DFT results

| compound | symmetry | system | theory | remark | result | expt. |
|---|---|---|---|---|---|---|
| Ta₂O₅(010) | Pmmn | thickness t = 19.7 Å | PW91 | - | calculated smallest direct gap 1.844 eV | bulk Ta2O5 (Amm2): band gap = 4.0 eV (powder, diffuse reflectance) |
| TaNbW₂Se₆S₂ | Pm | - | rev-vdW-DF2 | doubtful: it includes the strain energy of another functional's geometry | energy relative to the composition-weighted average of TaNbW₂Se₈ and TaNbW₂S₈ in their Pmm2 forms 1.538 meV per atom | - |
| RuCoSi₂(110) | P4/mmm | thickness t = 8.1 Å | vdW-DF-cx | doubtful: it includes the strain energy of another functional's geometry | surface energy 1.6 J/m² | - |
| ZrPtSi | Pnma | (001) surface, 15.1 Å film | GGA-PBEsol | - | surface energy 2.6 J/m² | - |
| GaAl₅N₅P | P3m1 | Hg incorporated on the Al sublattice (site 2 of 5), substituted fraction x = 1/15 | LDA | - | a 3.197 Å; c lattice constant 16.07 Å; average distance from the impurity site to the 4 nearest atoms 2.244 Å; per-atom volume change ΔV/V0 2.580 % | - |
| K2Na2Pb2P3N | Fmm2 | - | GGA-PBEsol | doubtful: it includes the strain energy of another functional's geometry | energy relative to the composition-weighted average of KNaPbN₂ and KNaPbP₂ in their P-4m2 forms 13.71 meV per atom | - |
| GeBiSbSe₄ | R3m | - | rev-vdW-DF2 | - | a 4.065 Å; c lattice constant 39.00 Å | - |
| ordered Cd₀.₅Zn₀.₅Se(010) | Cm | thickness t = 8.3 Å | HSE06 | - | ionisation energy 6.4 eV | - |
| Nb4TaC2N3 | Pm | - | PET-MAD-S 1.6 (machine-learned potential) | - | volume 11 Å³/atom | - |
| Hf2Ti2C3N | R-3m | (11-20) surface, 7.9 Å film | GGA-PBEsol | - | surface energy 3.4 J/m² | - |
| CoNiAs₂ | Pmma | - | PET-OMat-S (machine-learned potential) | - | bulk modulus K 142 GPa | - |
| Zr₂N | P4₂/mnm | - | r²SCAN | - | a 5.415 Å; c lattice constant 3.305 Å; ρ_calc 6.732 g/cm^3; average distance from each atom to its closest neighbor 2.271 Å; min. internuclear distance 2.271 Å | - |
| Si₆CGe₅ | Pmm2 | In incorporated on the Si sublattice (site 2 of 4), substituted fraction x = 1/12 | WC | - | calculated energy gap between occupied and unoccupied states 0.000 eV | - |
| ordered Mg₀.₅Cd₀.₅O | P-4m2 | - | PBE0 | - | calculated Eg 3.2 eV | - |
| GaSb | I-4m2 | Se incorporated on the Sb sublattice, +3% (001) epitaxial strain, dopant fraction 1/16 | GGA-PBE | - | calculated energy gap between occupied and unoccupied states 0.000 eV | - |
| O'3-NaNiO₂(100) | C2/m | thickness t = 7.5 Å | GGA-PBEsol | doubtful: the cells may differ in a second way, such as a distortion that only some of them made, so their differences needn't come from the stated change | E_vac − EF 5.8 eV | - |
| hcp Ru(10-10) | P6₃/mmc | thickness t = 7.0 Å | GGA-PBEsol | - | density of states N(E) averaged over approximately EF ± 0.2 eV 1.376 states/eV per atom | - |
| V₃Mn₃Sn₂ | P-6m2 | - | LAK | doubtful | total magnetic moment per atom 0.8 μB per atom | - |
| Hf₅C₂N₃ | R-3m | - | PET-MAD-S 1.6 (machine-learned potential) | - | elastic stiffness coefficient c44 179.4 GPa | - |
| TiPtSi(110) | F-43m | thickness t = 6.3 Å | GGA-PBE | - | average distance from each atom to its closest neighbor 2.481 Å; extent of the slab's atomic coordinates along the surface normal 4.231 Å; min. internuclear distance 2.426 Å | - |
| CsRbAu2Se2 | - | (010) film, about 11 Å thick (on the ordered crystal's own axes), with Na for the outermost Rb | HSE06@PBE | - | calculated Eg 2.3 eV | - |
| Sc3InN4 | I4/mmm | - | GGA-PBEsol | - | a 4.508 Å; c lattice constant 9.056 Å | - |
| millerite (NiS) | R3m | (11-20) facet, thickness t = 4.7 Å | GGA-PBE | - | E_vac − EF 5.0 eV | - |
| WSnTeSe3 | C2/m | - | PET-OMAD-S (machine-learned potential) | - | volume 27 Å³/atom | - |
| GeSi₆ | Cm | As incorporated on the Ge sublattice (site 2 of 2), substituted fraction x = 1/6 | GGA-PBEsol | doubtful: it relaxed to a cell whose proportions differ from the given one's by over 8% | ΔE_sub 0.5 eV | - |
| Ga₃Te₂Se | - | two-dimensional (2D) nanosheet | revPBE | doubtful: it includes the strain energy of another functional's geometry | mixing enthalpy ΔH_mix with respect to GaTe and GaSe in the same 2D structure 8.562 meV per atom | - |
| cubic BaSnO₃ | Pm-3m | neutral interstitial Sn, supercell size: 35 atoms | GGA-PBEsol | - | calculated widest DOS gap near the Fermi level EF 0.882 eV; calculated energy gap between occupied and unoccupied states 0.000 eV | undoped BaSnO3 (cubic perovskite, Pm-3m): band gap = 2.99 eV (single crystal, 297 K, indirect, optical transmission) |
| ordered Si₀.₅Ge₀.₅ | P1 | - | LDA | - | volume 19 Å³/atom | - |
| CoNiGeSi3 | R3m | (11-20) surface, 5.8 Å film | r2SCAN+SOC | doubtful: it includes the strain energy of another functional's geometry | surface energy 1.6 J/m² | - |
| RhSn(001) | P2₁3 | thickness t = 5.1 Å | GGA-PBEsol | - | E_vac − EF 4.5 eV | - |
| TlI | Fm-3m | - | SCAN | - | calculated smallest direct gap 2.501 eV | TlI (Cmcm): band gap = 2.8 eV |
| ordered InP₀.₅As₀.₅(11-20) | R3m | thickness t = 6.3 Å | r2SCAN+D4 | - | CBM depth below vacuum 4.5 eV | - |